Experimentally, unstrained Si (Fd-3m) has a volume of 20.02 Å³/atom (diffraction). hexagonal diamond elemental silicon in P6₃/mmc (+0.5% uniaxial strain along [11-20]) was studied in PBE, where its cell volume per atom equals 20.6 Å³/atom.
Within PBEsol, ordered Hf₀.₅Ti₀.₅N in P4/nmm (2 + 2 superlattice) is found to have a cell volume per atom of 10.5 Å³/atom.
HgZnTe2 in P-4m2 was studied in PET-OMAD-S (machine-learned potential), where its C44 equals 23.90 GPa, its VRH Poisson's ratio equals 0.336, its v_L (polycrystal) equals 3.099 km s⁻¹, its v_t (polycrystal) equals 1.541 km s⁻¹ and its Debye temperature from elastic constants equals 163.6 K.
ordered AlP₀.₅Sb₀.₅ in P3m1 (at 0.5 GPa) was studied in PBE (remark: doubtful: the gap is so narrow that the bands may be inverted), where its CBM effective mass equals 0.17 mₑ.
ZrSiC₂ in R3m was studied in PET-OMat-S (machine-learned potential), where its lowest optical phonon frequency at Γ (imaginary shown as negative) equals 137.8 cm⁻¹.
Experiment gives Ta2Si (I4/mcm) a resistivity of 124 μΩ cm (293 K). ditantalum silicide in I4/mcm was studied in PBEsol, where its bulk resistivity at room temperature equals 37.1 μΩ cm.
rock-salt SrSe in Fm-3m (+1.5% uniaxial strain along [001], other dimensions held) was studied in MS2 (remark: doubtful), where its CBM effective mass equals 0.40 mₑ.
lithium calcium germanate in I-42m (+4.5% biaxial strain in the (001) plane) was studied in PBEsol+D3, where its computed electronic band gap equals 3.81 eV.
HfIr3 in Pm-3m (+2.4% biaxial strain in the (001) plane) was studied in PET-OMAD-S (machine-learned potential), where its E_strained − E_unstrained equals 20.86 meV per atom and its mean in-plane stress (negative in compression) equals 8.797 GPa.
BaCu2Se2 in I4/mmm (-0.5% biaxial strain in the (001) plane) was studied in PBEsol, where its CBM effective mass equals 0.14 mₑ.
Within PBE+D3(BJ), c-boron nitride (-4.5% biaxial strain in the (001) plane, other dimensions held) is found to have a lowest optical phonon frequency at Γ (imaginary shown as negative) of 1153 cm⁻¹.
Within SevenNet-0 (machine-learned potential), Ti₄V₂CN in P-3m1 (remark: doubtful: the cell is unstable against strain in DFT) is found to have a Hill shear modulus of 46.86 GPa, a VRH-averaged elastic modulus E of 127.7 GPa, a C11 of 241.3 GPa, a C12 of 121.4 GPa, a C13 of 101.0 GPa and a C33 of 261.1 GPa.
Measurements on unstrained AlSb (F-43m) find a shear modulus of 33 GPa (polycrystal, 298 K) and a Poisson's ratio of 0.268 (isotropic average of measured elastic constants). Measurements on unstrained AlSb (zincblende, F-43m) find a Young's modulus of 79.4 GPa (isotropic polycrystal average). AlSb in F-43m (+3% biaxial strain in the (110) plane) was studied in PBEsol, where its Hill shear modulus equals 28.45 GPa, its VRH-averaged elastic modulus E equals 70.19 GPa, its E_strained − E_unstrained equals 17.60 meV per atom, its mean in-plane stress (negative in compression) equals 3.101 GPa and its VRH Poisson's ratio equals 0.234.
ordered Ta₀.₅Nb₀.₅C in P-6m2 was studied in PBEsol, where its electronic DOS in a window of about ±0.2 eV centered on the Fermi energy equals 0.441 states/eV per atom, its average v_F equals 6.030 10⁵ m/s, its free-carrier plasma energy averaged over all directions equals 6.360 eV, its Drude plasma frequency for light polarized in the basal plane equals 5.575 eV, its Drude plasma energy ħω_p along the c axis equals 7.695 eV and its mean ρ_0 × λ over crystal directions equals 8.501 10⁻¹⁶ Ω m².
hcp elemental cadmium (+3% shear strain between [0001] and [11-20]) was studied in PBEsol+SOC, where its electronic DOS in a window of about ±0.2 eV centered on the Fermi energy equals 0.233 states/eV per atom and its average v_F equals 12.91 10⁵ m/s.
Experiment gives unstrained CdTe (zincblende, F-43m) a hole mass of 0.66 m_e. Within PBE, cadmium(II) telluride (+3.6% biaxial strain in the (001) plane) is found to have a hole effective mass (harmonic mean over directions) of 0.101 mₑ, an E_strained − E_unstrained of 10.31 meV per atom and a mean in-plane stress (negative in compression) of 1.232 GPa.